DFT results

1. Y2ZrRh3 (P-3m1): PET-OMat-S (machine-learned potential) volume 19 Å³ per atom
2. LaMo2Si2C (P4/mmm), +2.4% uniaxial strain along [110]: DFT-HSE06 volume 16 Å³ per atom
3. 3R-ZrCl2: optB88-vdW volume 22 Å³ per atom [experimental value: volume 21.33 Å³/atom (diffraction)]
4. InAl2NAs2 (No. 44): BLYP volume 21 Å³ per atom
5. La2NiZn (No. 38), at 3 GPa: DFT-PBEsol volume 23 Å³ per atom
6. ZnCdHg2S4 (No. 82): DFT-HSE06 volume 24 Å³ per atom
7. AgSbS2 (Pnma): DFT-r2SCAN volume 24 Å³ per atom [experimental value: AgSbS2 (C2/c): volume 23.17 Å³/atom (diffraction)]
8. TiRhCuGa (No. 216): MACE-MPA-0 (machine-learned potential) volume 14 Å³ per atom
9. AsH (No. 40): rev-vdW-DF2 (remark: doubtful: it relaxed to a cell whose proportions differ from the given one's by over 8%) volume 16 Å³ per atom
10. MgY3N (No. 221), -3% biaxial strain parallel to (001): SCAN volume 22 Å³ per atom
11. SrTa2S4O2 (No. 5): optB86b-vdW volume 20 Å³ per atom
12. Co3Ni (No. 187): DFT-r2SCAN volume 11 Å³ per atom